Calculated properties

InAlPAs [Pmm2, No. 25] by DFT (r2SCAN) => calculated minimum direct band gap 1.573 eV
InGa3O6 [R-3], R-3 order with 12% unlike pairs by DFT (r2SCAN) => calculated electronic band gap 2.87 eV; vs experiment: In0.5Ga1.5O3 (alloy, monoclinic beta-Ga2O3 type (dominant), C2/m): band gap 4.55 eV (film)
La2Ag4TlCd [P4/mmm] by DFT (r2SCAN) => lattice parameter along the a axis 5.094 Å, c-axis lattice parameter 7.265 Å, crystal density 9.037 g/cm³, average nearest-neighbor distance ⟨dNN⟩ 3.111 Å, minimum first-shell coordination distance d_min of Ag 3.093 Å, maximum first-shell bond length around silver 3.755 Å
Nb2CN [R-3m, No. 166], +0.8% uniaxial strain along [0001] by DFT (PBE) => lattice parameter along the a axis 3.148 Å, c-axis lattice parameter 15.62 Å, crystal density 7.869 g/cm³, average nearest-neighbor distance ⟨dNN⟩ 2.208 Å, minimum first-shell coordination distance d_min of Nb 2.179 Å, maximum first-shell bond length around niobium 2.295 Å